DFT results

| Formula | Space group | Case | Functional | Remark | Volume [Å³ per atom] | experiment |
|---|---|---|---|---|---|---|
| CeLaTa2S2 | P4mm | - | SevenNet-l3i5 (machine-learned potential) | - | 24.0 | - |
| ordered Cd0.5Hg0.5S | P3m1 | - | DFT-r2SCAN | - | 25.8 | - |
| TaSnPt2Te8 | P2/m | ε_biax = -0.75% in the (001) plane | rev-vdW-DF2 | - | 27.6 | - |
| rock salt vanadium(IV) carbide | - | - | DFT-r2SCAN | - | 8.9 | volume = 9.14 Å³/atom (diffraction) |
| CdZn9 | Amm2 | - | SevenNet-0 (machine-learned potential) | doubtful: it relaxed to a cell whose proportions differ from the given one's by over 8% | 16.1 | - |
| CoNiSi4 | R-3m | ε_biax = -1% in the (0001) plane | DFT-r2SCAN | - | 12.5 | - |
| ordered Sc0.4In0.2Al0.4N | R-3m | - | DFT-PBE | - | 10.7 | - |
| ordered Mg0.25Cd0.75S0.375Se0.625 | Cm | ε_biax = +1% in the (001) plane | DFT-PBE | - | 27.9 | - |